[DFT-HSE06] half-Heusler hafnium nickel tin: computed minimum vertical gap between the valence and conduction bands = 1.50 eV, computed band gap with SOC = 0.40 eV; vs measured: band gap 0.22 eV (half-Heusler, approximate, undoped)
[DFT-PBEsol] strontium zinc antimonide SrZn₂Sb₂ (space group P3̄m1, no. 164): cell volume per atom = 26.4 A^3/atom; vs measured: volume 27.06 Å³/atom (diffraction)
[Boltzmann equation in r2SCAN+U] grattarolaite (Fe₃O₃(PO₄)) (space group R3m, no. 160) (remark: without scattering by spins): lattice thermal conductivity anisotropy κ_max/κ_min at 300 K (r2SCAN+U, BTE) = 1.09, κ_lat along the lowest-conductivity axis (T = 300 K, BTE, r²SCAN+U) = 4.27 W/m·K, isotropically averaged lattice contribution to the thermal conductivity at 300 K (DFT+U, r2SCAN functional) = 4.39 W/m·K
[DFT-HSE06] calcium bismuth tantalate (CaBi₂Ta₂O₉) (space group I4/mmm, no. 139): computed minimum vertical gap between the valence and conduction bands = 4.06 eV, mass density = 8.62 g/cm^3, formation energy with respect to competing phases = 55 meV atom⁻¹
[strained cells' levels (r2SCAN, without spin-orbit coupling)] CaInBr3 (space group Cmcm): deformation potential constant E_1 for electrons = 3.4 eV
[Boltzmann equation in r2SCAN+U] scandium vanadium oxide ScVO₃ (space group Ibca, no. 73), temperature: 300 (remark: without scattering by spins): r2SCAN+U BTE lattice thermal conductivity κ_lat at 300 K, averaged over x, y and z = 16.30 W/m·K, smallest principal value of the r2SCAN+U lattice thermal conductivity tensor at 300 K = 15.22 W/m·K, κ_lat anisotropy (most conductive over least conductive direction) at T = 300 K calculated with r2SCAN+U = 1.11
[r2SCAN+U] MnSn2O6 (space group Pbcn): highest magnetic moment on any atom = 2.60 Bohr magnetons, spontaneous magnetization = 0.00 T, energy of the lowest non-ferromagnetic order relative to the ferromagnetic state = -2 meV per magnetic atom
[DFT-r2SCAN] NaBaLaWO6 (space group Pnnn): formation energy per atom = -2.86 eV atom⁻¹
[DFT-HSE06] cesium platinum selenide Cs₂Pt₃Se₄ (space group Fmmm, no. 69): computed minimum vertical gap between the valence and conduction bands = 2.31 eV
[Ziman's formula (on r2SCAN's electron-phonon coupling, with PBEsol's spin-orbit correction)] yttrium hafnium nitride YHf₂N₃ (space group P3̄m1, no. 164): phonon-limited TCR at 300 K (r2SCAN, including any SOC correction) = 0.435 % per K
[DFT-r2SCAN] NH4CdCl3-type rubidium lead iodide: electronic contribution to the dielectric constant from r2SCAN = 4.78; vs measured: RbPbI3 (Pnma): electronic permittivity 4.82 (film, refractive index from interference)
[the bands' velocities (r2SCAN, with PBEsol's spin-orbit correction)] Zr5As2Te4 (space group R-3m): plasma frequency (r2SCAN, with any SOC correction) = 1.93 eV
[r2SCAN, from the Fermi surface] cubic Laves phase NaPt₂: mean intraband plasma frequency = 5.59 eV
[r2SCAN+rVV10] Sn₄SbTe₇ (space group P3̄m1, no. 164): shear modulus μ = 10 GPa, Young's modulus = 27 GPa
[DFT-r2SCAN] ordered Sr₀.₅Ca₀.₅P (space group P6̄2m, no. 189), (112̄2) surface (remark: may be polar): γ_surf = 0.86 J/m²
[DFT-r2SCAN] ordered Hf₀.₇₅Ti₀.₂₅O₂ (space group P1̄, no. 2): bulk elastic modulus = 191 GPa